Calculated properties

Q: What does r2SCAN give for Pt4BeS5 (I-4m2, No. 119)?
A: The G is 40 GPa and the modulus of elasticity is 108 GPa.

Q: What does HSE06 give for AlGa2ZnLaP4O (P6_3mc, No. 186)?
A: The ΔEf is -1.15 eV per atom.

Q: What does r2SCAN give for W2Ta2B(010) (Cmcm, No. 63)?
A: The surface formation energy is 3.67 J m-2.

Q: What does r2SCAN give for ordered ZnGe0.5Si0.5N2(101) (I-4, No. 82) (remark: may be polar)?
A: The surface formation energy is 2.65 J m-2.

Q: What does HSE06 give for Pd2ZnS3 (I-4m2, No. 119)?
A: The theoretical band-gap energy is 1.58 eV.

Q: What does r²SCAN+U give for Ta4Cu2O11 (C2/c, No. 15) (without spin polarization)?
A: The V/N is 12.3 Å³ per atom.

Task: estimate the r²SCAN+rVV10 result for TlLiSe (P3m1, No. 156).
Answer: bulk modulus 21 GPa

Task: estimate the isotropic Eliashberg theory in r²SCAN result for NbTi2CN2 (R-3m, No. 166).
Answer: isotropic Eliashberg Tc 4.2 K

Task: estimate the r2SCAN result for aragonite-type neodymium orthoborate.
Answer: V/N 11.8 Å³ per atom
In experiments on NdBO3 (Pnma), the volume is 11.73 Å³/atom (diffraction).

Task: estimate the r2SCAN result for PdB5P7O26 (P2, No. 3).
Answer: V/N 11.3 Å³ per atom

Task: estimate the an independent-particle absorption spectrum (r²SCAN, shifted to HSE06's gap) result for SiP4SeCl2 (P2_1/c, No. 14).
Answer: theoretical absorption onset relative to the band gap 0.00 eV, optical birefringence at 589 nm 0.434 and RI at 589 nm 2.34

Task: estimate the r²SCAN+rVV10 result for the (11-22) surface of K2CuZnSb2 (P-6m2).
Answer: surface formation energy 0.52 J m-2

Q: What does r2SCAN give for ZnAg2SiTe4 (I-4, No. 82)?
A: The G is 17 GPa and the modulus of elasticity is 46 GPa.

Task: estimate the r2SCAN result for PtOsRe8 (P2_1/m, No. 11).
Answer: V/N 14.6 Å³ per atom

Q: What does r2SCAN give for Zr5Sn3B (P63/mcm)?
A: The bulk modulus is 116 GPa.

Q: What does r²SCAN+rVV10 give for PbSr3S4 (I4/mmm, No. 139)?
A: The DOS effective mass of electrons mde is 0.61 m_0, the m*_DOS,h is 0.91 m_0, the minimum energy separation to the next conduction band for states near the CBM is 0.09 eV, the lightest principal electron mass is 0.19 m_0, the heaviest principal electron mass is 2.00 m_0 and the abs(Ec↑ − Ec↓) is 0.00 eV.

Task: estimate the r2SCAN result for HfScC2 (R-3m, No. 166).
Answer: ωln 43.5 meV, clean-limit London penetration depth (r2SCAN) 38 nm, ξ0 (clean limit, r2SCAN) 756 nm, relative spread of the superconducting gap Δk across the Fermi surface in r2SCAN 86 % and electron–phonon coupling constant times mean square phonon energy in r2SCAN 1044 meV²

Task: estimate the r²SCAN+rVV10 result for LiBe5(NO2)F12 (P1).
Answer: density 1.81 g cm⁻³ and cohesive energy (E_coh) 4.89 eV per atom

Q: What does r2SCAN give for Ca2LaBiGe2O9 (P21/c)?
A: The density is 5.24 g cm⁻³, the decomposition energy (negative if stable) is 28 meV per atom and the cohesive energy (E_coh) is 5.42 eV per atom.

Q: What does r2SCAN give for Si3C (P-4m2, No. 115)?
A: The TD-DFT optical penetration depth δp at λ = 30.4 nm is 105.9 nm, the TD-DFT optical penetration depth δp at λ = 58.4 nm is 31.9 nm, the 30.4 nm reflectivity calculated with time-dependent DFT is 0.35 % and the 58.4 nm reflectivity calculated with time-dependent DFT is 11.9 %.

Task: estimate the phonons at Γ and the response to a field (r²SCAN+rVV10) result for SnYNaTe3 (C2/m, No. 12) (temperature: 600, bands: hse06, carriers: holes, doping: 19).
Answer: ħω_po 13 meV

Task: estimate the r2SCAN result for RhFeLa2O6 (P2_1/c, No. 14).
Answer: theoretical smallest direct gap 1.01 eV

Task: estimate the PBEsol result for LiCo3Ni4Si14 (R3).
Answer: resistivity of a square wire of width 8 nm at 300 K 34.1 uOhm cm

Task: estimate the Boltzmann equation in PET-OMat, on a structure that the potential relaxed and DFT didn't result for Mn5Ca2Ba7O20 (C2, No. 5) (temperature: 300).
Answer: average phonon linewidth-to-frequency ratio at 300 K from the Boltzmann transport equation with a machine-learned interatomic potential 9.18 %